DFT results

With r²SCAN+rVV10, we obtain for PrGaTe2 (Cmcm) a volume of 32 Å³/atom.
With r2SCAN meta-GGA, we obtain for wurtzite-stannite Cu2HgSiSe4 a volume of 23 Å³/atom.
Calculations on Sc4Ir2Pd (I4/mmm) with r2SCAN meta-GGA yield a volume of 19 Å³/atom.
With HSE06 hybrid DFT, we obtain for AgCd2AlTe4 (I-42m) a volume of 33 Å³/atom.
Calculations on MnFeGa2 (P4/mmm) with r²SCAN+rVV10 yield a volume of 13 Å³/atom.
With r2SCAN meta-GGA, we obtain for HfZrN (Pmn21) a volume of 16 Å³/atom.
Calculations on Co2Ga2Ge (P-3m1) with r²SCAN+rVV10 yield a volume of 13 Å³/atom.
Calculations on Sc2FeSi2 (C2/m) with r2SCAN meta-GGA yield a volume of 16 Å³/atom.
With r2SCAN meta-GGA, we obtain for AgAlSeS (I212121) a volume of 23 Å³/atom.
With r2SCAN meta-GGA, we obtain for SrMgCl4 (I41/a) a volume of 26 Å³/atom.
Calculations on Ti2Co3Sn2 (P-4m2) with r2SCAN meta-GGA yield a volume of 15 Å³/atom.
With r2SCAN meta-GGA, we obtain for YNiC2 (Amm2) a volume of 12 Å³/atom.
Calculations on ScNiSn (P-62m) with r2SCAN meta-GGA yield a volume of 18 Å³/atom. In experiments on ScNiSn (Pnma), the volume is 18.03 Å³/atom (diffraction).
Calculations on Cu2CdSnTe2S2 (Fmm2) with HSE06 hybrid DFT yield a volume of 26 Å³/atom.
Calculations on Ta2CrB2 (P4/mbm) with r2SCAN meta-GGA yield a volume of 11 Å³/atom.
Calculations on InGeO3 (P-31m) with r²SCAN+rVV10 yield a volume of 14 Å³/atom.
Calculations on Cs2TlMgBr6 (Fm-3m) with r²SCAN+rVV10 yield a volume of 34 Å³/atom.
Calculations on Y3Ag (Pnma) with rev-vdW-DF2 yield a volume of 28 Å³/atom.
With r2SCAN meta-GGA, we obtain for YAl3O6 (C2/c) a volume of 11 Å³/atom.
With r2SCAN meta-GGA, we obtain for Y2Mo3Ge4 (P21/c) a volume of 18 Å³/atom.
With rev-vdW-DF2, we obtain for BiTeSe4 (P2/m) a volume of 27 Å³/atom.
Calculations on ZnIn2SnO6 (Ibca) with r2SCAN meta-GGA yield a volume of 12 Å³/atom.
With r²SCAN+rVV10, we obtain for Bi4InSe7 (P-3m1) a volume of 28 Å³/atom.
Calculations on CoAl2O4 (Fd-3m) with r²SCAN+U yield a volume of 10 Å³/atom.